r²SCAN run on ordered BaZr0.5Ti0.5O3 (space group Fm-3m), +1.5% strain applied along the [111] axis (remark: without LO-TO splitting) finished: highest Γ-point phonon frequency = 770 1/cm
DD-RSH-CAM run on Ge2N4Si (space group Fd-3m), ε_biax = +2% in the (111) plane finished: computed Eg = 3.30 eV
GGA-PBEsol run on Mg2Cd2ZnTe5 (space group Imm2) (remark: without LO-TO splitting) finished: highest Γ-point phonon frequency = 285 1/cm
HSE run on BiGaO6Se (space group P312), in the BiGaTeO6 lattice finished: computed Eg = 2.85 eV
HSE run on PbGe2 (space group I41/amd), on the lattice of SnGe2 finished: computed Eg = 0.00 eV
HSE run on Ca2GaO6Pt (space group R-3), under 16 GPa pressure (remark: without LO-TO splitting) finished: highest Γ-point phonon frequency = 853 1/cm
HSE run on Mo2NZr (space group P4/nmm) finished: computed Eg = 0.00 eV
MACE-MPA-0 (machine-learned potential) run on AuIn4Pd2 (space group C2/m) (remark: without LO-TO splitting) finished: highest Γ-point phonon frequency = 147 1/cm
CHGNet 0.3.0 (machine-learned potential) run on PV (space group I41md) finished: mean atomic volume = 13.3 Å^3/atom; vs measured: PV (P63/mmc): volume = 13.62 Å³/atom (diffraction)
r2SCAN+D3(BJ) run on GaScSe6Zn3 (space group R3m) finished: E_form = -1.00 eV/atom
r²SCAN run on Cl2HRb (space group I4/mcm) finished: mean atomic volume = 26.3 Å^3/atom
GGA-PBEsol run on Cs3Br2I (space group P-3m1) finished: bulk elastic modulus = 12 GPa
HSE run on wurtzite MgSe (space group P63mc), -2.4% biaxial strain in the (10-10) plane finished: computed min. direct gap = 3.664 eV; vs measured: unstrained MgSe (zinc blende, F-43m): band gap = 4.05 eV (300 K)
LDA run on AgCuSc2Se4 (space group Cm) finished: mean atomic volume = 20.5 Å^3/atom
GGA-PBEsol run on Cs2Te5 (space group C2/m) (remark: without LO-TO splitting) finished: highest Γ-point phonon frequency = 150 1/cm
r²SCAN run on BeBi4CdSn2 (space group I-4) finished: lowest zone-centre optic mode frequency (negative when imaginary) = 31.06 1/cm
SevenNet-l3i5 (machine-learned potential) run on Ti2Pt2NiCuAl2 (space group P-4m2) (remark: doubtful: it relaxed to a cell whose proportions differ from the given one's by over 8%) finished: E_form = -0.77 eV/atom
HSE run on AgGe2PtSr (space group I-4m2) finished: E_form = -0.54 eV/atom
optPBE-vdW run on Bi2STeF2 (space group P3m1) finished: effective mass of electrons = 0.47 m_0
r²SCAN run on ordered CuGaS0.5Se1.5 (space group C2) finished: computed Eg = 0.73 eV; vs measured: CuGaS0.5Se1.5 (alloy, I-42d): optical gap = 1.67 eV (absorption)
WC run on CoGeMnZr (space group F-43m) finished: mean atomic volume = 13.4 Å^3/atom
GGA-PBEsol run on HfLu2MgO6 (space group R3) finished: Hill-averaged shear modulus GH = 73.02 GPa, polycrystalline Young's modulus (Hill) = 188.2 GPa, C11 = 282.9 GPa, C12 = 134.6 GPa, C13 = 86.21 GPa
PBEsol+SOC run on Cu5W (space group R32) finished: net spin moment = 0.05 μB per atom
MS-B86bl run on CScY (space group P2/m) finished: average DOS within approximately ±0.4 eV of the Fermi level = 0.692 states/eV per atom, excess enthalpy over a mechanical mixture of R-3m Y2C and R-3m Sc2C = 21.18 meV per atom
HSE run on Al2CO (space group P-4m2) (remark: doubtful: it includes the strain energy of another functional's geometry) finished: relative total energy (R-3m phase taken as zero) = 20.86 meV per atom
PET-OMat-S (machine-learned potential) run on Cu2O (space group Pn-3m), -1.5% uniaxial strain along [110] finished: strain energy Es = -0.701 meV per atom, σ_uniaxial (tensile > 0) = 0.204 GPa
GGA-PBEsol run on Y2CoGe3 (space group Cm) finished: electron-phonon resistivity at 300 K = 80.6 μΩ·cm
PET-MAD-S 1.6 (machine-learned potential) run on PbCdSSe (space group R3m) finished: E_form = -0.69 eV/atom
PET-OMat-S (machine-learned potential) run on Pd5Si (space group R32) finished: mean atomic volume = 14.8 Å^3/atom
GGA-PBEsol run on V2CrW3Pt6 (space group C2/m) (remark: not the ground state) finished: mean atomic volume = 14.4 Å^3/atom
HSE run on HfN2TaTi2 (space group Pm) finished: computed Eg = 0.00 eV
GGA-PBEsol run on Ag5CuLa4Pt2 (space group Fmm2) finished: average DOS within approximately ±0.4 eV of the Fermi level = 0.666 states/eV per atom, highest zone-center phonon frequency of the computed cell = 185.6 1/cm